Simulation summary

Ba2O6SnTi [Amm2], +0.5% uniaxial strain parallel to [001]; PET-OMAD-S (machine-learned potential); cell volume per atom 13.5 A^3/atom
Nb3O8W [Cmmm], (010)-plane biaxial strain: -2%; PBEsol; cell volume per atom 11.1 A^3/atom
VNbSe4 [P-6m2], -1.6% biaxial strain in the (0001) plane; PBE+D3(BJ); cell volume per atom 19.7 A^3/atom
Al4Ga4N7P [Cm], (010)-plane biaxial strain: +1.2%; PBEsol; cell volume per atom 12.1 A^3/atom
Ga3N4Y [P-43m]; PET-OMat-S (machine-learned potential); cell volume per atom 13.3 A^3/atom
HfZrTi4N6 [C2]; PBEsol; cell volume per atom 10.1 A^3/atom
TbNi4C [P6/mmm]; PBE; cell volume per atom 12.2 A^3/atom
S4Se4Sn3Zr [P3m1]; rev-vdW-DF2; cell volume per atom 24.5 A^3/atom
Cd5S2Se4Zn [P3m1]; Stillinger-Weber (force field); cell volume per atom 25.8 A^3/atom
MoSTe [R3m]; optB88-vdW; cell volume per atom 22.0 A^3/atom
δ-HfN, at p = 3 GPa; LDA; cell volume per atom 11.0 A^3/atom [experiment: HfN (Fm-3m) at ambient pressure: volume = 11.53 Å³/atom (diffraction)]
PdPt3Si4 [Pm], (100)-plane biaxial strain: +2.4%; PBEsol; cell volume per atom 15.2 A^3/atom
LaGeAs [I-4m2]; LDA; cell volume per atom 23.0 A^3/atom
hcp Os, (11-20)-plane biaxial strain: +2%; LDA; cell volume per atom 14.2 A^3/atom [experiment: unstrained Os (P63/mmc): volume = 13.99 Å³/atom (diffraction)]
Al4Ca5NiP5 [P3m1]; PBE; cell volume per atom 22.1 A^3/atom
NbO4V [Cmmm], spins antiparallel between neighbouring (010) planes; PBEsol; cell volume per atom 10.8 A^3/atom
MnPd [Pm-3m]; LDA; cell volume per atom 13.5 A^3/atom [experiment: volume = 15.63 Å³/atom (diffraction)]
MgPd [P4/mmm]; PBEsol; cell volume per atom 15.5 A^3/atom [experiment: MgPd (Pm-3m): volume = 15.78 Å³/atom (diffraction)]
B2SiV5 [I4/mcm], -2% uniaxial strain parallel to [001]; MACE-MPA-0 (machine-learned potential); cell volume per atom 11.2 A^3/atom [experiment: unstrained B2SiV5 (I4/mcm): volume = 11.38 Å³/atom (diffraction)]
MoO9Te2 [Cmmm]; PBEsol (remark: doubtful); cell volume per atom 14.7 A^3/atom
AsBGaSb [R3m]; PET-OMat-S (machine-learned potential); cell volume per atom 21.0 A^3/atom
ordered Zr0.5Ti0.5O2 [P2/c], (001)-plane biaxial strain: -2.4%; PET-OMat-S (machine-learned potential); cell volume per atom 13.0 A^3/atom
GaB2N2Sb [P3m1]; PBEsol; cell volume per atom 11.7 A^3/atom
In2PSb [Cm], -0.5% biaxial strain in the (001) plane; LDA; cell volume per atom 23.0 A^3/atom